Simulation summary

tetragonal SiS2
functional: r2SCAN
volume: 22.4 Å³/atom
experiment: volume = 21.34 Å³/atom (diffraction)

SrP3 (C2/m)
functional: r²SCAN+rVV10
volume: 22.1 Å³/atom

Th3OsTe2 (C2/m)
functional: HSE06
volume: 30.8 Å³/atom

Sc2Pd3Si2 (Pbam)
functional: r2SCAN
volume: 16.1 Å³/atom

MgP4 (P21/c)
functional: r2SCAN
volume: 19.7 Å³/atom
experiment: volume = 19.46 Å³/atom (diffraction)

ordered Mg0.5Cd0.5Te (I-42d)
functional: r2SCAN
volume: 34.5 Å³/atom

Nb3AlC2 (P6_3/mmc)
functional: r2SCAN
volume: 13.4 Å³/atom

RaSrTi2O6 (I4mm)
functional: HSE06
volume: 12.9 Å³/atom

SrPtGe2 (Immm)
functional: r2SCAN
volume: 21.1 Å³/atom

LiVO3 (R-3)
functional: r2SCAN
volume: 9.7 Å³/atom

AgCuZnSiTe4 (I-4), without spin polarization
functional: HSE06
volume: 28.5 Å³/atom

Ca2CuSi (Amm2)
functional: r2SCAN
volume: 24.1 Å³/atom